Ba2CdAs2 (Cmc21); r²SCAN+rVV10 and r²SCAN; strongest Raman line 80 cm-1; strongest Raman line percent of area 22; strongest Raman line efficiency 1300 ×10⁻⁹ per cm per sr; total Raman efficiency 6200 ×10⁻⁹ per cm per sr; mean electronic permittivity 9.44
magnesium sesquicarbide (Mg2C3) (C2/m); r2SCAN meta-GGA; strongest Raman line 1218 cm-1; strongest Raman line percent of area 47; strongest Raman line efficiency 1300 ×10⁻⁹ per cm per sr; total Raman efficiency 2800 ×10⁻⁹ per cm per sr; mean electronic permittivity 6.48
HfAuAl (F-43m); r2SCAN meta-GGA; strongest Raman line 259 cm-1; strongest Raman line percent of area 58; strongest Raman line efficiency 6400 ×10⁻⁹ per cm per sr; total Raman efficiency 11000 ×10⁻⁹ per cm per sr; mean electronic permittivity 17.68
PdSi3P4 (I-42m); r2SCAN meta-GGA; strongest Raman line 275 cm-1; strongest Raman line percent of area 45; strongest Raman line efficiency 26000 ×10⁻⁹ per cm per sr; total Raman efficiency 58000 ×10⁻⁹ per cm per sr; mean electronic permittivity 16.47
Cu2BeSiSe4 (I-42m); r2SCAN meta-GGA; strongest Raman line 213 cm-1; strongest Raman line percent of area 43; strongest Raman line efficiency 5600 ×10⁻⁹ per cm per sr; total Raman efficiency 13000 ×10⁻⁹ per cm per sr; mean electronic permittivity 7.90
AgBO2 (I-42d); r2SCAN meta-GGA; strongest Raman line 428 cm-1; strongest Raman line percent of area 49; strongest Raman line efficiency 45 ×10⁻⁹ per cm per sr; total Raman efficiency 90 ×10⁻⁹ per cm per sr; mean electronic permittivity 4.31
scandium tantalate (ScTaO4) (Pnc2); r2SCAN meta-GGA; strongest Raman line 287 cm-1; strongest Raman line percent of area 12; strongest Raman line efficiency 120 ×10⁻⁹ per cm per sr; total Raman efficiency 1000 ×10⁻⁹ per cm per sr; mean electronic permittivity 4.73
C15 NbCo2 (Fd-3m); r2SCAN meta-GGA; strongest Raman line 169 cm-1
zinc silicate (Zn2SiO4) (I-42m); r2SCAN meta-GGA; strongest Raman line 846 cm-1; strongest Raman line percent of area 47; strongest Raman line efficiency 41 ×10⁻⁹ per cm per sr; total Raman efficiency 87 ×10⁻⁹ per cm per sr; mean electronic permittivity 3.03
W2MoSe2S4 (P-6m2); r²SCAN+rVV10 and r²SCAN; strongest Raman line 350 cm-1; strongest Raman line percent of area 39; strongest Raman line efficiency 1600 ×10⁻⁹ per cm per sr; total Raman efficiency 4000 ×10⁻⁹ per cm per sr; mean electronic permittivity 10.89
orthorhombic bismuth niobate; r2SCAN meta-GGA; strongest Raman line 620 cm-1; strongest Raman line percent of area 33; strongest Raman line efficiency 2100 ×10⁻⁹ per cm per sr; total Raman efficiency 6100 ×10⁻⁹ per cm per sr; mean electronic permittivity 5.54
ordered Mg0.5Zn0.5Te (R3m); r²SCAN+rVV10 and r²SCAN; strongest Raman line 175 cm-1; strongest Raman line percent of area 25; strongest Raman line efficiency 24 ×10⁻⁹ per cm per sr; total Raman efficiency 93 ×10⁻⁹ per cm per sr; mean electronic permittivity 6.33
BaHgSnS4 (Ama2); r²SCAN+rVV10 and r²SCAN; strongest Raman line 340 cm-1; strongest Raman line percent of area 31; strongest Raman line efficiency 1600 ×10⁻⁹ per cm per sr; total Raman efficiency 5100 ×10⁻⁹ per cm per sr; mean electronic permittivity 5.37
Ba2Bi2O5 (P21/c); r2SCAN meta-GGA; strongest Raman line 596 cm-1; strongest Raman line percent of area 24; strongest Raman line efficiency 550 ×10⁻⁹ per cm per sr; total Raman efficiency 2300 ×10⁻⁹ per cm per sr; mean electronic permittivity 4.76
GaAl7O12 (R-3); r2SCAN meta-GGA; strongest Raman line 758 cm-1; strongest Raman line percent of area 24; strongest Raman line efficiency 4.4 ×10⁻⁹ per cm per sr; total Raman efficiency 18 ×10⁻⁹ per cm per sr; mean electronic permittivity 3.16
zinc thioaluminate (ZnAl2S4) (Fd-3m); r2SCAN meta-GGA; strongest Raman line 132 cm-1; strongest Raman line percent of area 57; strongest Raman line efficiency 42 ×10⁻⁹ per cm per sr; total Raman efficiency 74 ×10⁻⁹ per cm per sr; mean electronic permittivity 5.80
3R-MoSeS (R3m); r²SCAN+rVV10 and r²SCAN; strongest Raman line 298 cm-1; strongest Raman line percent of area 67; strongest Raman line efficiency 3800 ×10⁻⁹ per cm per sr; total Raman efficiency 5600 ×10⁻⁹ per cm per sr; mean electronic permittivity 12.59
BaMg2Al2N4 (Cm); r2SCAN meta-GGA; strongest Raman line 389 cm-1; strongest Raman line percent of area 13; strongest Raman line efficiency 62 ×10⁻⁹ per cm per sr; total Raman efficiency 460 ×10⁻⁹ per cm per sr; mean electronic permittivity 5.18
ordered ZnTe0.5Se0.5 (I-42d); r²SCAN+rVV10 and r²SCAN; strongest Raman line 172 cm-1; strongest Raman line percent of area 51; strongest Raman line efficiency 200 ×10⁻⁹ per cm per sr; total Raman efficiency 400 ×10⁻⁹ per cm per sr; mean electronic permittivity 7.19
CeCu2In (Fm-3m); r2SCAN meta-GGA; strongest Raman line 94 cm-1
Ag3P11 (Cm); r2SCAN meta-GGA; strongest Raman line 390 cm-1; strongest Raman line percent of area 15; strongest Raman line efficiency 3800 ×10⁻⁹ per cm per sr; total Raman efficiency 25000 ×10⁻⁹ per cm per sr; mean electronic permittivity 10.53
vanadium dioxyfluoride (VO2F) (Cc); r2SCAN meta-GGA; strongest Raman line 187 cm-1; strongest Raman line percent of area 29; strongest Raman line efficiency 5800 ×10⁻⁹ per cm per sr; total Raman efficiency 20000 ×10⁻⁹ per cm per sr; mean electronic permittivity 4.88
marcasite-type RuP2 (Pnnm); r2SCAN meta-GGA; strongest Raman line 445 cm-1; strongest Raman line percent of area 83; strongest Raman line efficiency 10000 ×10⁻⁹ per cm per sr; total Raman efficiency 12000 ×10⁻⁹ per cm per sr; mean electronic permittivity 17.40
Ba2CaWO6 (I4/m); r2SCAN meta-GGA; strongest Raman line 829 cm-1; strongest Raman line percent of area 28; strongest Raman line efficiency 140 ×10⁻⁹ per cm per sr; total Raman efficiency 510 ×10⁻⁹ per cm per sr; mean electronic permittivity 4.17
YBiSe3 (R3m); r²SCAN+rVV10 and r²SCAN; strongest Raman line 82 cm-1; strongest Raman line percent of area 36; strongest Raman line efficiency 8100 ×10⁻⁹ per cm per sr; total Raman efficiency 23000 ×10⁻⁹ per cm per sr; mean electronic permittivity 9.58
4H-zinc(II) sulfide; r2SCAN meta-GGA; strongest Raman line 277 cm-1; strongest Raman line percent of area 36; strongest Raman line efficiency 15 ×10⁻⁹ per cm per sr; total Raman efficiency 43 ×10⁻⁹ per cm per sr; mean electronic permittivity 5.41; vs experimental value: ZnS (phase not stated): electronic permittivity = 5.07 (square of refractive index, labelled sodium D line)
spinel ZnGa2O4 (Fd-3m); r2SCAN meta-GGA; strongest Raman line 709 cm-1; strongest Raman line percent of area 69; strongest Raman line efficiency 22 ×10⁻⁹ per cm per sr; total Raman efficiency 31 ×10⁻⁹ per cm per sr; mean electronic permittivity 3.85; vs experimental value: electronic permittivity = 3.78 (single crystal, infrared ellipsometry)
Heusler LuPd2In (Fm-3m); r2SCAN meta-GGA; strongest Raman line 88 cm-1
SrAs (P-62m); r²SCAN+rVV10 and r²SCAN; strongest Raman line 206 cm-1; strongest Raman line percent of area 75; strongest Raman line efficiency 19000 ×10⁻⁹ per cm per sr; total Raman efficiency 25000 ×10⁻⁹ per cm per sr; mean electronic permittivity 7.36
gallium(II) sulfide (GaS) (P-6m2); r²SCAN+rVV10 and r²SCAN; strongest Raman line 189 cm-1; strongest Raman line percent of area 59; strongest Raman line efficiency 1900 ×10⁻⁹ per cm per sr; total Raman efficiency 3300 ×10⁻⁹ per cm per sr; mean electronic permittivity 5.90; vs experimental value: GaS (P63/mmc): electronic permittivity = 7.2 (in the basal plane, at 295 K, by far-infrared transmission, on a single crystal)
tribarium silicate (Ba3SiO5) (P-43m); r2SCAN meta-GGA; strongest Raman line 166 cm-1; strongest Raman line percent of area 49; strongest Raman line efficiency 53 ×10⁻⁹ per cm per sr; total Raman efficiency 110 ×10⁻⁹ per cm per sr; mean electronic permittivity 3.31
RbSnIO6 (P6322); r2SCAN meta-GGA; strongest Raman line 685 cm-1; strongest Raman line percent of area 53; strongest Raman line efficiency 170 ×10⁻⁹ per cm per sr; total Raman efficiency 320 ×10⁻⁹ per cm per sr; mean electronic permittivity 2.83